DFT results

* BaPbZr2O6 [I4mm]: PBE0@PBE theoretical E<sub>g</sub> 5.7 eV
* YScInN3 [C2/m]: DFT-r2SCAN theoretical E<sub>g</sub> 1.3 eV
* O<sub>5</sub>WZr [Pm], ε<sub>biax</sub> = -4.5% in the (100) plane: HSE06@PBE theoretical E<sub>g</sub> 3.9 eV
* ordered Mg<sub>0.25</sub>Zn<sub>0.75</sub>Te [I-42m], +1.6% uniaxial deformation along [110], cell otherwise fixed: HSE06@PBE theoretical E<sub>g</sub> 2.2 eV [experiment: unstrained Mg0.25Zn0.75Te (alloy, F-43m): band gap 2.4 eV (UV-vis-NIR transmittance)]
* SiO2 [C2/c]: HSE06@PBE theoretical E<sub>g</sub> 7.4 eV [experiment: SiO2 (phase not stated): band gap 8.6 eV]
* MoO<sub>9</sub>TeW [P3m1]: optB86b-vdW theoretical E<sub>g</sub> 1.4 eV
* AgAl<sub>4</sub> [P-6m2], ε<sub>biax</sub> = -1% in the (11-20) plane: DFT-PBEsol theoretical E<sub>g</sub> 0.0 eV
* Mn<sub>2</sub>Te<sub>3</sub> [R-3c], ε<sub>biax</sub> = +1.6% in the (0001) plane: DFT-HSE06 theoretical E<sub>g</sub> 0.0 eV
* Ag<sub>2</sub>GeO<sub>4</sub>Pb [P-3m1], external pressure of 2 GPa: DFT-r2SCAN theoretical E<sub>g</sub> 0.0 eV
* ordered Mg<sub>0.2</sub>Zn<sub>0.8</sub>O [R3m], ε<sub>biax</sub> = +0.5% in the (0001) plane: PBEsol0 theoretical E<sub>g</sub> 3.3 eV [experiment: Mg0.2Zn0.8O (wurtzite, P63mc): band gap 3.58 eV (film, 300 K, UV-Vis transmittance and reflectance)]
* iron monoboride [Pnma], FM state: DFT-r2SCAN theoretical E<sub>g</sub> 0.0 eV [experiment: FeB (Pnma): band gap 0 eV (a metal, no gap)]
* paraelectric LiNbO3 [R-3c], at 5 GPa: HSE06@PBE theoretical E<sub>g</sub> 4.6 eV [experiment: LiNbO3 (R3c) at ambient pressure: band gap 4.0 eV (approximate value)]
* ordered Sn<sub>0.5</sub>Si<sub>0.5</sub>O<sub>2</sub> [Pmmm], external pressure of 5 GPa: HSE06@PBE theoretical E<sub>g</sub> 3.6 eV
* PbSeSnTe [P4/mmm]: SCAN theoretical E<sub>g</sub> 0.0 eV
* O<sub>6</sub>SnSr<sub>2</sub>Ti [Pmm2]: DFT-PBE theoretical E<sub>g</sub> 2.4 eV
* MgSnO2 [P4mm]: HSE06@PBE theoretical E<sub>g</sub> 2.8 eV
* MoSeTe [P-6m2]: GLLB-SC theoretical E<sub>g</sub> 0.6 eV
* ordered MgS<sub>0.5</sub>Te<sub>0.5</sub> [P3m1], ε<sub>biax</sub> = +2% in the (11-20) plane: PBE0@PBE theoretical E<sub>g</sub> 2.8 eV
* beta-AsLiSe<sub>2</sub>: DFT-PBEsol theoretical E<sub>g</sub> 0.5 eV [experiment: band gap 1.06 eV (powder)]
* PtSe<sub>2</sub>Te<sub>2</sub>W [P2/m]: r²SCAN+rVV10 theoretical E<sub>g</sub> 0.0 eV
* AlGa<sub>2</sub>N<sub>3</sub> [Imm2], ε_[010] = +1%, uniaxial: HSE06@PBE theoretical E<sub>g</sub> 3.7 eV [experiment: AlGa2N3 (alloy, P63mc): band gap 4.09 eV (film, photoluminescence peak)]
* TaNbW2Se8 [Pmm2], -3.6% biaxial strain in the (010) plane: r²SCAN+D3(BJ) theoretical E<sub>g</sub> 0.0 eV
* ordered Ga<sub>0.5</sub>Al<sub>0.5</sub>N [P3m1], ε_[0001] = -2.25%, uniaxial: DFT (LDA) theoretical E<sub>g</sub> 2.9 eV
* NdFeSi [P4/nmm], -3% biaxial strain in the (001) plane: DFT-PBE theoretical E<sub>g</sub> 0.0 eV
* CuO<sub>2</sub>Sn [P4mm], ε_[100] = -2%, uniaxial: r²SCAN+D3(BJ) theoretical E<sub>g</sub> 0.0 eV
* CoNiSi4 [R-3m], +1% biaxial strain in the (0001) plane: DFT (LDA) theoretical E<sub>g</sub> 0.0 eV
* ordered Sb<sub>2</sub>S<sub>1.5</sub>Se<sub>1.5</sub>, sheet, under an in-plane biaxial strain of +1%: DFT-HSE06 theoretical E<sub>g</sub> 1.5 eV
* MgLaInO4 [I4mm]: HSE06@PBE theoretical E<sub>g</sub> 2.9 eV
* tetragonal BTO, ε_[100] = +0.5%, uniaxial: DFT-PBE theoretical E<sub>g</sub> 1.8 eV [experiment: BaTiO3 (P4mm): band gap 3.2 eV (undoped)]
* CaHgMg<sub>2</sub>Te<sub>4</sub> [R3m]: DFT-r2SCAN (remark: doubtful: so small a gap may close between the k-points) theoretical E<sub>g</sub> 0.0 eV
* NiTe<sub>4</sub>Ti [P2/m]: SCAN theoretical E<sub>g</sub> 0.0 eV
* ordered Sc<sub>0.6</sub>In<sub>0.4</sub>N [I4/mmm]: optB88-vdW theoretical E<sub>g</sub> 0.5 eV